Simulation summary

| Compound | Space group | Case | Functional | Remark | Result | observed |
|---|---|---|---|---|---|---|
| B1 N4 Sc3 | Pm, #6 | - | DFT-PBEsol | - | a-axis lattice constant 4.540 Å; b 3.637 Å; c 11.56 Å; volumetric mass density 3.510 g/cm³; average nearest-neighbor distance 1.832 Å; ∠(a, c) of the conventional cell 91.58 ° | - |
| Pt1 S7 Se1 Sn3 | R3m, #160 | [0001] axis strained uniaxially by -0.5% | PET-OMAD-S (machine-learned potential) | - | volume 22.8 A^3/atom | - |
| CdZn2O3 | P63mc | +2.4% uniaxial strain along [0001] | DFT-PBEsol | without LO-TO splitting | highest Γ-point phonon frequency 555 cm^-1 | - |
| Bi1 Ge2 In1 Te5 | P-3m1, #164 | - | DFT (LDA) | - | density of states N(E) averaged over approximately E_F ± 0.4 eV 0.237 states/eV per atom | - |
| Au2 Cd1 Y1 | Fm-3m, #225 | keeping the YAu2In lattice | AM05 | - | density of states N(E) averaged over approximately E_F ± 0.2 eV 0.530 states/eV per atom; average Fermi velocity 7.246 10⁵ m/s | - |
| ordered CaCl0.4Br1.6 | P4/n, #85 | - | DFT-PBEsol | - | VRH shear modulus G 16.42 GPa; polycrystalline Young's modulus (Hill) 42.29 GPa; elastic constant C11 63.34 GPa; elastic constant C12 24.80 GPa; elastic constant C13 18.86 GPa | - |
| HfZrN2 | P4/mmm | -1% biaxial strain in the (001) plane | PET-MAD-S 1.6 (machine-learned potential) | - | min. optical phonon freq. at Γ (imag. as negative) 143.4 cm^-1 | - |
| Bi1 Ge1 In1 Te4 | I-4m2, #119 | - | DFT (LDA) | - | E_f -0.06 eV atom⁻¹ | - |
| K1 Lu1 S1 Te1 | R3m, #160 | - | PET-OMat-S (machine-learned potential) | - | volume 29.7 A^3/atom | - |
| ordered Ge0.5Si0.5O2 | Cmmm, #65 | applied [001]–[010] shear of +1.5% | rigid-ion Morse (force field) | - | strain energy E_s 0.552 meV atom⁻¹; shear component of the stress tensor 1.367 GPa | - |
| Mo1 Se2 | - | 2D sheet, +2% in-plane uniaxial strain perpendicular to the shortest lattice vector, other dimensions fixed | PET-OMAD-S (machine-learned potential) | without LO-TO splitting | highest Γ-point phonon frequency 353 cm^-1 | - |
| NiAs-type MoN | P63/mmc | -0.75% biaxial strain in the (11-20) plane | CHGNet 0.3.0 (machine-learned potential) | - | volume 10.2 A^3/atom | unstrained MoN (P63mc): volume = 10.01 Å³/atom (diffraction) |
| hexagonal GeO2 | - | - | GLLB-SC | - | calculated E_g^dir 6.479 eV | band gap = 6.6 eV (hexagonal, quartz type) |
| In2AlTe2S2 | P3m1 | at 4.5 GPa | optB88-vdW | - | electronic density of states at the Fermi level N(E_F) 0.460 states/eV per atom | - |
| Li1 Na5 S6 | Amm2, #38 | - | DFT-PBE | - | d_max from Li to its first coordination shell 2.880 Å | - |
| N6 Ti5 Zr1 | C2/m, #12 | +1% (001) biaxial strain | DFT-r2SCAN | - | d_max from N to its first coordination shell 2.217 Å; strain component in the direction normal to (001) -0.718 % | - |
| Nb2 S5 | I4/mmm, #139 | - | SevenNet-l3i5 (machine-learned potential) | - | volume 35.4 A^3/atom | - |
| Al1 Ga1 N1 P1 | Pmc21, #26 | +1.5% (001) biaxial strain | DFT-PBEsol | - | strain energy E_s 5.088 meV atom⁻¹; ⟨σ_∥⟩ (tension positive) 3.587 GPa | - |
| Hf1 O4 Si1 | C2/m, #12 | - | DFT-PBEsol | - | min. optical phonon freq. at Γ (imag. as negative) -106.3 cm^-1 | - |
| Al4 C1 N3 Ti8 | P2/m, #10 | +3% (001) biaxial strain | DFT-PBE | - | strain energy E_s 21.29 meV atom⁻¹; ⟨σ_∥⟩ (tension positive) 8.113 GPa | - |
| Cd1 In4 Mg1 O8 | F-43m, #216 | - | SevenNet-0 (machine-learned potential) | - | volume 13.9 A^3/atom | - |
| Hf1 Li8 O6 | R-3, #148 | - | HSE06@PBE | - | calculated E_g^dir 7.443 eV | - |
| CaIn2 | Fd-3m | - | PET-OMat-S (machine-learned potential) | - | volume 28.1 A^3/atom | - |
| WSnS2Se2 | P3m1 | - | DFT (LDA) | doubtful: it includes the strain energy of another functional's geometry | E_f -0.36 eV atom⁻¹ | - |